[optPBE-vdW] rhombohedral ordered Hf0.5Zr0.25Ti0.25N [R-3m]: density of states within about 0.2 eV of the Fermi level = 0.347 states/eV per atom
[GGA-PBEsol] hexagonal Co2Pd [P-62m]: magnetic moment = 1.28 μB per atom
[LDA+U] PaO2 [Fm-3m], Nb substituting for Pa, 1 in 8: density of states within about 0.4 eV of the Fermi level = 1.056 states/eV per atom
[r²SCAN] tetragonal SrRuSb2 [P4/nmm]: formation energy = -0.63 eV per atom
[r²SCAN] tetragonal CrIr5 [P4/mmm]: density of states within about 0.4 eV of the Fermi level = 0.891 states/eV per atom
[r2SCAN+SOC] HfMoAs [P-62m], (10-10) surface, 6.1 Å film: work function = 4.07 eV
[HSE] rhombohedral MgLaPt4Al2 [R-3m], (11-20) facet, slab thickness = 4.3 Å (remark: doubtful): density of states within about 0.2 eV of the Fermi level = 0.367 states/eV per atom
[GGA-PBEsol] HfZrCSb [P-3m1], (11-20) surface, 6.8 Å film: surface energy = 1.93 J/m²
[r2SCAN+SOC] Ca2Pt2Ge [Fdd2], (100) surface, 7.3 Å film: density of states within about 0.2 eV of the Fermi level = 0.550 states/eV per atom
[r²SCAN] tetragonal PbClI [P4/nmm]: formation energy = -1.13 eV per atom
[PET-OMat-S (machine-learned potential)] PbHgZn2Te4 [Pmm2], neutral Pb interstitial, 32-atom cell, from the pure elements: formation energy = 1.25 eV
[r²SCAN] tetragonal HfCrN [P4/nmm], Ni substitutional on Cr, 1 in every 8 substituted (remark: doubtful: the cells may be in different spin or electronic states, so their differences needn't come from the stated change): lattice constant a = 3.139 Å, lattice constant c = 7.441 Å, change in volume per atom = 3.350 %
[GGA-PBEsol] orthorhombic GdSn2 [Cmcm]: lattice constant a = 4.421 Å, lattice constant b = 16.14 Å, lattice constant c = 4.309 Å, density = 8.527 g/cm³, mean distance to the nearest neighbour = 3.068 Å, shortest distance between two atoms = 2.982 Å; vs expt.: a = 4.431, b = 16.408, c = 4.325 Å (polycrystal, powder X-ray diffraction, on the paper's own axes)
[PET-OMAD-S (machine-learned potential)] Mg10LaPd2 [P-1], neutral Mg vacancy (8-fold site), 26-atom cell, from the pure elements: formation energy = 0.69 eV
[optPBE-vdW] CoPtNiAl3 [P4/mmm], Ag substituting for Pt, 1 in 8 (remark: doubtful: it includes the strain energy of another functional's geometry): substitution energy = 1.74 eV
[r2SCAN+rVV10] B2 YbCd, Sn substitutional on Cd, 1 in every 16 substituted: density of states within about 0.4 eV of the Fermi level = 5.474 states/eV per atom
[GGA-PBEsol] triclinic InSeO3F [P-1], (0 0 1) facet, slab thickness = 6.5 Å: mean distance to the nearest neighbour = 1.853 Å, distance between the film's outermost nuclei = 5.487 Å, shortest distance between two atoms = 1.720 Å
[GGA-PBEsol] orthorhombic ordered Mg0.5Zn0.5GaAlO4 [Imm2], neutral Mg-on-Ga antisite defect, vs. pure elements, 28 atoms/cell: formation energy = 0.56 eV
[HSE] hexagonal InGa4Bi [P6/mmm], (11-20) facet, slab thickness = 4.7 Å: theoretical band gap = 0.00 eV
[rVV10] trigonal Ca2PbI6 [P-31m]: hole mass (harmonic mean over directions) = 1.102 m_e, shear modulus (Hill average) = 7.97 GPa, Young's modulus (Hill average) = 20.59 GPa, elastic constant C11 = 31.91 GPa, elastic constant C12 = 10.29 GPa
[r2SCAN+D3(BJ)-ATM] Cd2OSe [Cmc21] (remark: doubtful: it includes the strain energy of another functional's geometry): formation energy = -0.90 eV per atom
[PET-OMat-S (machine-learned potential)] rhombohedral Sc4Ni3PtSe14 [R-3m]: formation energy = -0.81 eV per atom
[GGA-PBEsol] tetragonal Rb2AsOF5 [I4mm], (1 0 0) facet, slab thickness = 5.9 Å: surface energy = 0.14 J/m²
[LDA+SOC] orthorhombic PuZnGa [Imma]: density of states within about 0.4 eV of the Fermi level = 1.642 states/eV per atom, largest spin moment on one atom = 4.485 μB, largest orbital moment on one atom, in size = 2.031 μB
[r²SCAN] monoclinic In2Ga4As5Sb [Pm]: lattice constant a = 7.241 Å, lattice constant b = 4.155 Å, lattice constant c = 10.22 Å
[r²SCAN] tetragonal TiPd2Zn3 [P4mm], neutral Pd vacancy defect (next to 4 Pd, 1 Ti and 9 Zn), 24-atom host supercell: density of states within about 0.4 eV of the Fermi level = 0.499 states/eV per atom, spin polarisation near the Fermi level = 5.88 %, net spin moment of the cell = 2.416 μB, largest spin moment on one atom = 0.870 μB
[optB88-vdW] monoclinic IrPdSi2 [P21/m], (1 1 0) facet, slab thickness = 8.8 Å (remark: doubtful: it includes the strain energy of another functional's geometry): surface energy = 2.07 J/m²
[GGA-PBEsol] hexagonal K2Mo3As3 [P-6m2], vanadium substitutional on Mo (site 2 of 2), 1 in every 12 substituted: substitution energy = -0.11 eV
[SOGGA11] zincblende MgS, neutral Mg vacancy defect, 54-atom host supercell: net spin moment of the cell = 2 μB, largest spin moment on one atom = 0.231 μB
[mBEEF] rhombohedral Na2HfI6 [R-3], two-dimensional crystal, 3-layer-thick film: electron affinity = 4.27 eV
[GGA-PBEsol] orthorhombic Be8S7O [Imm2]: volume = 13.7 Å³ per atom
[HSE] monoclinic BaHBr2 [P2/m]: theoretical widest gap near the Fermi level = 5.786 eV, theoretical gap between filled and empty levels = 5.786 eV